Computed values

We ran rVV10 on Ba2Bi2Te5 in P-3m1 (constrained to the Pb2Bi2Te5 lattice) and found that its mean distance to the closest neighbouring atom is 3.208 Å and its average distance from the Ba site to its 3 nearest neighbors is 3.276 Å. When ordered Ba0.5Sr0.5HfO3 in P4/mmm is calculated with DFT-HSE06, the calculated band gap is 5.18 eV. We ran DFT-PBE on pyrophanite (MnO3Ti) in R-3 (remark: not the ground state; doubtful) and found that its largest local spin magnetic moment μ_spin is 4.355 μB. In experiments on it, the ordered moment is 4.55 μB (powder, for Mn, 4.2 K, neutron diffraction). When BiSbSe4Sn in R3m is calculated with PET-MAD-S 1.6 (machine-learned potential) (remark: doubtful: it includes the strain energy of another functional's geometry), the E_form is -0.36 eV atom⁻¹. When Al2BiLaO6 in I-42m is calculated with BLYP, the average electron effective mass is 0.31 m0. When In4AsSb3 in P-4m2 is calculated with PET-MAD-S 1.6 (machine-learned potential), the cell volume per atom is 33.2 Å3/atom. We ran DFT (LDA) on C14 Laves phase Fe2Ti in P6_3/mmc and found that its cell volume per atom is 11.5 Å3/atom. Experiment gives it a volume of 12.89 Å³/atom (diffraction). We ran Stillinger-Weber (force field) on ordered ZnSe0.5Te0.5 in R3m (remark: without LO-TO splitting) and found that its highest Γ-point phonon frequency is 314 cm-1. We ran GW (G0W0 from PBE) on S2W in P6_3/mmc (under uniaxial strain of +1% in the [11-20] direction) and found that its calculated band gap is 1.34 eV. As measured, unstrained S2W (P63/mmc) has a band gap of 1.35 eV (indirect, bulk). When a two-dimensional crystal of Br6GdLa is calculated with DFT-HSE06, the ionization potential is 8.51 eV. When Pd in Fm-3m is calculated with DFT-PBEsol, the cell volume per atom is 14.6 Å3/atom. Measurements on it find a volume of 14.75 Å³/atom (diffraction). When β-Si3N4 in P63/m (+3% uniaxial strain along [11-20]) is calculated with DFT-PBE, the unit-cell parameter c is 2.916 Å, the mass per unit volume is 3.090 g cm⁻³, the mean distance to the closest neighbouring atom is 1.749 Å, the minimum first-shell coordination distance d_min of Si is 1.744 Å, the longest Si–X distance (X = first-shell neighbor) is 1.766 Å and the avg. transverse strain εT is -0.780 %. Experiment gives unstrained Si3N4 (β, P63/m) a = 7.607, c = 2.91 Å (ceramic, sintered with BeO addition, X-ray diffraction) and a density of 3.2 g/cm³ (whisker).